Computed values

Compound, Symmetry, Case, Method, V/N [A^3/atom], expt.
Al₃P₂As, No. 156, +1.5% uniaxial strain along [1-100], PBEsol, 21, -
Na₂Cu₂TiTe₄, No. 12, -, HSE06, 25, -
Sc₂S₃, No. 12, -, LDA, 20, -
Sr₂Ag₄Ga₂SnSi, No. 5, -, r2SCAN, 22, -
B19 TiAu, No. 51, -, rVV10, 18, TiAu (Pm-3m): volume = 17.23 Å³/atom (diffraction)
FeAs2, Pnnm, -, PBEsol, 15, volume = 15.24 Å³/atom (diffraction)
MgScPdSn, No. 216, -, SOGGA11, 20, -
Sn₃SeS₅, No. 146, -2.25% uniaxial strain along [11-20], r2SCAN+D3(BJ), 23, -